Task: estimate the HSE06 result for LaZnGa2AlP4O in P6_3mc, No. 186.
Answer: cell volume per atom 19.9 Å3/atom

Task: estimate the the bands' velocities (r2SCAN, with PBEsol's spin-orbit correction) result for Hf2BeB3 in Fmmm.
Answer: plasma frequency ω_p (r²SCAN, with any spin-orbit correction) 4.67 eV

Q: What does r2SCAN give for RbMn4O8 in C2/m, No. 12?
A: The shear modulus is 27 GPa and the E is 70 GPa.

Q: What does r2SCAN+rVV10 give for CdI (10-13) in P-3m1, No. 164 (remark: perhaps lowered by a distortion)?
A: The γ_surf is 0.22 J m-2.

Q: What does G₀W₀@r2SCAN give for KHg2F6 in R32, No. 155?
A: The band narrowing at E_F from r2SCAN to G0W0 is -4 %, the width of the occupied bands in r²SCAN-based single-shot GW is 6.76 eV and the G_0W_0(r²SCAN) QP spectral weight Z at the Fermi energy is 0.53.

Q: What does r2SCAN give for TaNb2N4 in P4/mmm?
A: The minimum principal-axis plasma energy ħω_p,min is 7.18 eV, the intermediate-to-maximum principal plasma frequency ratio is 0.96, the total solar absorptance of a smooth, flat surface is 36 %, the T_vis (daylight, 10 nm thick film) is 33 %, the plasmonic FOM (−Re ε/Im ε) at 633 nm is 0.00 and the spectral reflectance at 633 nm is 25 %.

Q: What does r2SCAN+rVV10 with the gap of HSE06, with independent particles give for Hg3As4O8 in P21/c?
A: The imaginary part of the film's refractive index at 193 nm is 1.03 and the optical constant n of the film at a wavelength of 193 nm is 2.04.

Task: estimate the r2SCAN result for Ni5Al6O14 in P-1.
Answer: cell volume per atom 9.2 Å3/atom

Q: What does r2SCAN give for MnBe2 in P63/mmc?
A: The max. atomic moment is 3.08 μB, the magnetization is 0.00 T, the magnitude of the spin polarization at the Fermi level is 0.00 % and the energy change from FM to the most stable non-FM ordering is -226 meV per magnetic atom.

Task: estimate the r2SCAN result for dinickel boride in I4/mcm, No. 140.
Answer: cell volume per atom 8.5 Å3/atom
When it is measured, the volume is 8.82 Å³/atom (diffraction).

Task: estimate the r2SCAN+DMFT at 600 K with a fixed double counting result for YCoGe in P4/nmm, No. 129 (double counting: fixed, bands: r2scan, kelvin: 600).
Answer: relative change in ρ at one-tenth of the assumed scattering rate 68 %

Q: What does r2SCAN+rVV10 give for the (11-1) surface of NaCdBSe3 in Cc?
A: The γ_surf is 0.48 J m-2.

Q: What does strained cells' levels (r2SCAN, without spin-orbit coupling) give for CdSb2Te4 in R-3m, No. 166 (temperature: 600, bands: hse06, carriers: holes, doping: 19)?
A: The hole deformation potential is 4.8 eV.

Q: What does PBEsol give for HfTeS in C2/m, No. 12?
A: The net magnetization is 0.00 Bohr magnetons per atom.

Task: estimate the perturbation theory (r2SCAN) result for NbTe3Br in C2/c, No. 15 (temperature: 600, bands: hse06, carriers: electrons, doping: 19).
Answer: ε_inf specified in the AMSET settings 10.5

Q: What does PBEsol give for the (112) surface of TaNi2B2 in I4/mmm (no spin)?
A: The γ_surf is 2.84 J m-2.